First-principles data

[DFT (PBE)] β-Ta (P42/mnm): average DOS within approximately ±0.4 eV of the Fermi level = 0.884 states/eV per atom
[MACE-MPA-0 (machine-learned potential)] Nb2LiKO6 (R3), -1% biaxial strain parallel to (0001): elastic strain energy = 2.087 meV per atom, direction-averaged in-plane stress σip (positive for tension) = -2.207 GPa
[DFT (PBEsol)] MoMn3Ge4 (R3): atomic volume = 13.6 Å³/atom
[DFT (PBEsol)] CoMnS (F-43m) (remark: doubtful): formation enthalpy = -0.11 eV per atom
[DFT (PBEsol)] zinc-blende BP (F-43m), (001)-plane biaxial strain: +3%, cell clamped out of plane: lowest Γ-point phonon frequency excluding acoustic modes (imaginary reported as negative) = 760.6 1/cm
[PET-OMat-S (machine-learned potential)] Bi2S3, sheet: lowest Γ-point phonon frequency excluding acoustic modes (imaginary reported as negative) = 39.73 1/cm
[DFT-LDA] MgO, two-dimensional structure: formation enthalpy = -2.51 eV per atom
[DFT (PBE)] Ge2Si3O10 (C2) (remark: doubtful: it relaxed to a cell whose proportions differ from the given one's by over 8%): hole eff. mass (directional harmonic avg.) = 2.100 m0
[DFT (PBE)] Al3CuCo2W2 (Pmmm): atomic volume = 13.5 Å³/atom
[r2SCAN meta-GGA] Pt3Sb (I4/mmm) (remark: doubtful): average DOS within approximately ±0.2 eV of the Fermi level = 0.155 states/eV per atom
[DFT (PBEsol)] Fe2CoMn (R3m), -1% biaxial strain in the (0001) plane (remark: doubtful): average DOS within approximately ±0.2 eV of the Fermi level = 1.423 states/eV per atom, Fermi velocity averaged over the Fermi surface = 2.497 10⁵ m/s, degree of spin polarisation around EF = -3.84 %, maximum site-projected spin moment = 2.149 μ_B
[DFT (PBE)] WC (P63mc): atomic volume = 12.8 Å³/atom [measured: WC (P-6m2): volume = 10.38 Å³/atom (diffraction)]
[DFT (PBEsol)] Sc2Y3BN6 (Cm): calculated energy band gap = 0.55 eV
[DFT (PBE)] ZnCd2Se3 (I4/mmm), with the lattice vectors of Eu2ZnSe3 (remark: doubtful): average DOS within approximately ±0.2 eV of the Fermi level = 0.224 states/eV per atom
[DFT (PBEsol)] NbTaMgO6 (P42nm), +1.5% biaxial strain parallel to (001): lowest Γ-point phonon frequency excluding acoustic modes (imaginary reported as negative) = -43.78 1/cm, average high-frequency dielectric constant = 5.531, directionally averaged long-wavelength refractive index = 2.352, birefringence (ne − no) = 0.098
[revPBE] AlFe2Mo (Fm-3m) (remark: not the ground state): elastic tensor component C12 = 195.0 GPa, elastic tensor component C44 = 115.9 GPa, maximum site-projected spin moment = 0.493 μ_B, Hill-averaged Poisson ratio = 0.357
[SevenNet-l3i5 (machine-learned potential)] SrCdBiF (P4/nmm) (remark: doubtful: it relaxed to a cell whose proportions differ from the given one's by over 8%): bulk modulus = 45 GPa
[optB86b-vdW] In4PN3 (P-43m): calculated Vickers hardness (empirical relation) = 6.064 GPa, vL (polycrystal) = 5.068 km/s, aggregate shear-wave velocity VS = 2.561 km/s, θD^el = 325.9 K
[HSE06@PBE] GeSiO4 (P21/c), +1% uniaxial deformation along [001]: calculated minimum direct band gap = 4.511 eV
[PET-MAD-S 1.6 (machine-learned potential)] Pt2Y (Fd-3m): bulk modulus = 152 GPa
[PBE+U] MnLiO2 (P2/c), 4 GPa: maximum site-projected spin moment = 3.715 μ_B [measured: MnLiO2 (Pmmn): ordered moment = 3.69 μB (for Mn, at 11 K, by neutron diffraction, on a powder)]
[LAK] rock-salt PbSe, -0.5% biaxial strain parallel to (111): atomic volume = 31.5 Å³/atom [measured: unstrained PbSe (Fm-3m): volume = 28.67 Å³/atom (298 K, diffraction)]
[r2SCAN meta-GGA] hexagonal NiMg2 (P6222), -0.5% biaxial strain parallel to (11-20): average DOS within approximately ±0.4 eV of the Fermi level = 0.463 states/eV per atom
[DFT (PBEsol)] wurtzite MgTe (P63mc): atomic volume = 33.4 Å³/atom [measured: volume = 32.42 Å³/atom (diffraction)]